[BLYP] CdO (space group Pm-3n), (111)-oriented surface, 3.6 Å film: ionisation energy = 5.54 eV
[r2SCAN+D3(BJ)-ATM] BaMgBiF (space group P4/nmm), (100) surface, 7.0 Å film: ionisation energy = 3.32 eV
[HSE12s+SOC] SnZnCs₂Te₄ (space group I-42m), (100)-oriented surface, 18.0 Å film: ionisation energy = 5.41 eV
[TASK] rock-salt PbPo, (001)-oriented surface, 16.4 Å film: ionisation energy = 4.48 eV
[r2SCAN meta-GGA] Ag₂Cr₂SbS₆ (space group C2/m), (010)-oriented surface, 10.7 Å film: ionisation energy = 5.25 eV
[optB86b-vdW] ScAl5N6 (space group P31m), (10-10) surface, 14.3 Å film: ionisation energy = 6.05 eV
[HISS] MgCd2SSe2 (space group Cmc21), (010) surface, 7.3 Å film: ionisation energy = 6.87 eV
[DFT (PBEsol)] ZnLiKTe₂ (space group C2/m), (100)-oriented surface, 12.0 Å film: ionisation energy = 4.19 eV
[r2SCAN meta-GGA] In2Al2AsSb3 (space group P3m1), (11-20) surface, 11.0 Å film: ionisation energy = 5.05 eV
[r2SCAN+SOC] AuBaSbSe₃ (space group P2₁/m), (010)-oriented surface, 6.1 Å film: ionisation energy = 4.78 eV
[HSEsol] CsAcS2 (space group R-3m), (11-20) surface, 11.1 Å film: ionisation energy = 4.52 eV
[HSE12s+SOC] Hf2ZrS4Te2 (space group C2/m), sheet, 2 layers: ionisation energy = 5.36 eV
[HSEsol] ZnMg₅O₆ (space group P-4m2), (110)-oriented surface, 7.9 Å film: ionisation energy = 6.02 eV
[HSE06 hybrid DFT] TlLi₂Cl₃ (space group Immm), (010)-oriented surface, 10.2 Å film: ionisation energy = 7.36 eV
[HSE06 hybrid DFT] CaHSBr (space group P6₃mc), (11-20)-oriented surface, 8.7 Å film: ionisation energy = 7.21 eV
[rMS-RPBEl] IrF3 (space group R-3c), (11-20) surface, 12.4 Å film: ionisation energy = 6.27 eV
[DFT (PBEsol)] ULa2O6 (space group P-3m1), (11-20) surface, 5.9 Å film: ionisation energy = 5.47 eV
[HSE06+D3(BJ)] Ti2Pt3Se10 (space group C2/m), sheet, 2 layers: ionisation energy = 5.49 eV
[HSE06 hybrid DFT] ScCrO3 (space group Pnma), (001) surface, 5.0 Å film (remark: not the ground state): ionisation energy = 6.35 eV
[HSE06 hybrid DFT] ordered Cd₀.₂₅Zn₀.₇₅Se₀.₅Te₀.₅ (space group R3m), (11-20)-oriented surface, 10.5 Å film: ionisation energy = 5.93 eV
[r2SCAN+D3(BJ)] KYO2 (space group P63/mmc), (11-20) surface, 8.6 Å film: ionisation energy = 3.32 eV
[DFT (PBEsol)] NaInSe2 (space group R-3m), (11-20) surface, 7.9 Å film: ionisation energy = 5.46 eV
[HSE06 hybrid DFT] zinc-blende ZnPo, (110)-oriented surface, 11.1 Å film: ionisation energy = 5.15 eV
[vdW-DF] CuBaBSe₃ (space group C2/m), (001)-oriented surface, 7.1 Å film: ionisation energy = 4.20 eV
[r2SCAN+rVV10] α-GeS, ultrathin sheet, 2 layers: ionisation energy = 5.07 eV [measured: GeS (orthorhombic layered, Pnma): ionisation energy 5.74 eV (XPS)]
[HSEsol] MoFr₂OCl₅ (space group I4mm), (100)-oriented surface, 3.6 Å film: ionisation energy = 6.52 eV
[HSE12s] PbSb2O6-type MnSb₂O₆, (11-20)-oriented surface, 7.8 Å film: ionisation energy = 7.67 eV
[HSE06 hybrid DFT] ordered Cd₀.₈Hg₀.₂S (space group Imm2), (100)-oriented surface, 8.3 Å film: ionisation energy = 6.50 eV
[DFT (PBEsol)] CaPSe₃ (space group P2₁/c), (100)-oriented surface, 11.3 Å film: ionisation energy = 5.46 eV
[r2SCAN meta-GGA] SnMg₃SrN₄ (space group Cm), (010)-oriented surface, 3.4 Å film: ionisation energy = 3.62 eV
[DFT-LDA] HgCd₂O₃ (space group R-3m), (10-10)-oriented surface, 5.9 Å film: ionisation energy = 5.49 eV
[SCAN+rVV10] PdPS (space group Pbcn), ultrathin sheet, 2 layers: ionisation energy = 5.99 eV